DFT results

K4H2ClBr in P2/m, monoclinic (at 2 GPa) was studied in GGA-PBEsol, where its theoretical band gap equals 3.79 eV. Within HISS, MgZn2HgTe4 in Pm, monoclinic is found to have a theoretical band gap of 1.75 eV. Within HSE, Cu2CdGeSSe3 in Cm, monoclinic (at 2 GPa) is found to have a theoretical band gap of 1.16 eV. Within HSEsol, Pb2IrBiO6 in R-3, rhombohedral is found to have a theoretical band gap of 0.00 eV. Within evGW0@r2SCAN, RbNaPtC2 in P3m1, trigonal is found to have a theoretical band gap of 1.13 eV. delafossite copper tantalum nitride (on the lattice of NaTaN2) was studied in rSCAN, where its theoretical band gap equals 0.85 eV. Experiment gives unstrained CuTaN2 (R-3m) an optical gap of 1.5 eV (powder, diffuse reflectance). Within HSE12s, Al4PAs2Sb in R3m, rhombohedral is found to have a theoretical band gap of 1.00 eV. LaMg2Ag4 in I4/mmm, tetragonal was studied in HSE12s, where its theoretical band gap equals 0.00 eV. Within r²SCAN, Ti3LiAl2 in Cmmm, orthorhombic (on the lattice of Ti3ZnAl2) is found to have a theoretical band gap of 0.00 eV. Within GGA-PBEsol, NbTiSi in Fmmm, orthorhombic is found to have a theoretical band gap of 0.00 eV. ZrPtSe2Te2 in P3m1, trigonal was studied in SCAN+rVV10, where its theoretical band gap equals 0.00 eV. ordered MgTe0.25Se0.75 in Pm-3m, cubic was studied in LDA, where its theoretical band gap equals 1.11 eV. Ir4SO3Cl4 in P3m1 was studied in HSE06+D3, where its theoretical band gap equals 2.35 eV. Within GW (G₀W₀@PBEsol), Ba2CdC3N6 in C2/m, monoclinic is found to have a theoretical band gap of 4.06 eV. LiMgAs in F-43m was studied in PBE0@PBE, where its theoretical band gap equals 2.57 eV. KNa2RbAg2Bi2 in Pm, monoclinic was studied in GGA-PBEsol, where its theoretical band gap equals 0.54 eV. Within BLYP, Ca2Rh3P in R-3m is found to have a theoretical band gap of 0.00 eV. KLaTi2O6 in Imm2, orthorhombic was studied in LDA, where its theoretical band gap equals 1.94 eV. Within HSE12s+SOC, YTaN2 in R-3m, rhombohedral is found to have a theoretical band gap of 0.00 eV. Na2WO2F4 in C2/m was studied in r2SCAN0+SOC, where its theoretical band gap equals 5.41 eV. Mg6ZnGa in Pm-3 was studied in LDA, where its theoretical band gap equals 0.00 eV. Within WC, Ba2HfO4 in Pbam, orthorhombic is found to have a theoretical band gap of 2.92 eV. Within TPSSh, InGeCrF6 in P3, trigonal is found to have a theoretical band gap of 2.97 eV. Zr6ScGa2P3 in C2/m, monoclinic was studied in HSE, where its theoretical band gap equals 0.00 eV. NaHf2N3 in P-3m1, trigonal was studied in LDA, where its theoretical band gap equals 1.92 eV. Cs2SeF2Cl4 in I4/mmm was studied in HSE, where its theoretical band gap equals 3.39 eV. Within HSE, Mg2AgAlS4 in I-42m, tetragonal is found to have a theoretical band gap of 3.62 eV. LaScAsTe in R3m, rhombohedral was studied in r²SCAN, where its theoretical band gap equals 0.00 eV. YCu3As2 in P-3m1 (on the lattice of YCu3P2) was studied in revTPSS, where its theoretical band gap equals 0.00 eV. Within optB88-vdW, Zr6AlGa2C3 in C2/m, monoclinic is found to have a theoretical band gap of 0.00 eV. NbAu4 in I4/m, tetragonal was studied in PBEsol+DMFT, where its theoretical band gap equals 0.00 eV. HgZnPb2Bi4 in I-4, tetragonal (on the lattice of HgZnSn2Bi4) was studied in HSE12s, where its theoretical band gap equals 0.00 eV.